Simulation summary

r2SCAN predicts that trigonal MgO6PdTe (No. 163) (remark: without LO-TO splitting) has an ω_max(Γ) of 698 cm⁻¹. r2SCAN predicts that orthorhombic InNOZn (No. 29) (remark: without LO-TO splitting) has an ω_max(Γ) of 599 cm⁻¹. r2SCAN predicts that trigonal AlGaN2 (No. 156) (remark: without LO-TO splitting) has an ω_max(Γ) of 720 cm⁻¹. r2SCAN gives tetragonal SiTa3 (No. 86) (remark: without LO-TO splitting) an ω_max(Γ) of 431 cm⁻¹. r2SCAN+U gives MgNiAl4O8 (R3m) (remark: without LO-TO splitting) an ω_max(Γ) of 778 cm⁻¹. r2SCAN+rVV10 gives monoclinic CaSb4Sr5 (No. 12) (remark: has imaginary modes; without LO-TO splitting) an ω_max(Γ) of 170 cm⁻¹. r2SCAN+rVV10 predicts that trigonal InSb2Se3 (No. 164) (remark: without LO-TO splitting) has an ω_max(Γ) of 206 cm⁻¹. r2SCAN gives orthorhombic AuS3SnY (No. 62) (remark: without LO-TO splitting) an ω_max(Γ) of 365 cm⁻¹. r2SCAN+U predicts that orthorhombic CaO4V2 (No. 20) (remark: without LO-TO splitting) has an ω_max(Γ) of 644 cm⁻¹. r2SCAN predicts that Mn4Al3 (C2/m) (remark: without LO-TO splitting) has an ω_max(Γ) of 329 cm⁻¹. r2SCAN gives monoclinic Ba2MgN4Re (No. 11) (remark: without LO-TO splitting) an ω_max(Γ) of 916 cm⁻¹. r2SCAN gives 8H-silicon carbide (No. 186) (remark: without LO-TO splitting) an ω_max(Γ) of 965 cm⁻¹. Measurements on SiC (3-layer polytype, F-43m) find a highest zone-centre phonon of 795 cm⁻¹ (Raman). r2SCAN+U gives CaCu3Co4O12 (Im-3) (remark: without LO-TO splitting) an ω_max(Γ) of 701 cm⁻¹. r2SCAN+rVV10 predicts that cubic Ba4P4Si (No. 218) (remark: without LO-TO splitting) has an ω_max(Γ) of 416 cm⁻¹. r2SCAN gives tetragonal GaO6PtTa (No. 102) (remark: without LO-TO splitting) an ω_max(Γ) of 832 cm⁻¹. r2SCAN+rVV10 gives BaAgAuGeSe4 (C2) (remark: without LO-TO splitting) an ω_max(Γ) of 282 cm⁻¹. r2SCAN predicts that cubic GaNbO6Sr2 (No. 225) (remark: has imaginary modes; without LO-TO splitting) has an ω_max(Γ) of 851 cm⁻¹. r2SCAN+U predicts that monoclinic O5PW (No. 15) (remark: has imaginary modes; without LO-TO splitting) has an ω_max(Γ) of 1133 cm⁻¹. r2SCAN predicts that rhombohedral K2O6Se2Zn (No. 166) (remark: without LO-TO splitting) has an ω_max(Γ) of 821 cm⁻¹. r2SCAN+U gives ε-titanium monoxide (remark: without LO-TO splitting) an ω_max(Γ) of 568 cm⁻¹. r2SCAN gives K3ZrIr2O9 (P63/mmc) (remark: without LO-TO splitting) an ω_max(Γ) of 861 cm⁻¹. r2SCAN predicts that Na2S (Pnma) (remark: without LO-TO splitting) has an ω_max(Γ) of 261 cm⁻¹. r2SCAN+U gives rhombohedral B2MnO6Sr2 (No. 166) (remark: has imaginary modes; without LO-TO splitting) an ω_max(Γ) of 1253 cm⁻¹. r2SCAN+rVV10 predicts that H3O2 (C2/c) (remark: without LO-TO splitting) has an ω_max(Γ) of 3431 cm⁻¹. r2SCAN+rVV10 predicts that trigonal F2O6P2Zr (No. 164) (remark: without LO-TO splitting) has an ω_max(Γ) of 1153 cm⁻¹. r2SCAN gives YGe2 (Cmmm) (remark: without LO-TO splitting) an ω_max(Γ) of 241 cm⁻¹. r2SCAN gives BiRhO3 (Pnma) (remark: without LO-TO splitting) an ω_max(Γ) of 583 cm⁻¹. r2SCAN+U gives triclinic ferrous pyrophosphate (No. 2) (remark: without LO-TO splitting) an ω_max(Γ) of 1114 cm⁻¹. r2SCAN gives rhombohedral CdN3O6Rb (No. 146) (remark: without LO-TO splitting) an ω_max(Γ) of 1382 cm⁻¹. r2SCAN+rVV10 gives tetragonal BaIn2Se4 (No. 97) (remark: without LO-TO splitting) an ω_max(Γ) of 243 cm⁻¹. r2SCAN gives rhombohedral CoNi4 (No. 166) (remark: without LO-TO splitting) an ω_max(Γ) of 292 cm⁻¹. r2SCAN predicts that fergusonite erbium niobate (remark: without LO-TO splitting) has an ω_max(Γ) of 814 cm⁻¹.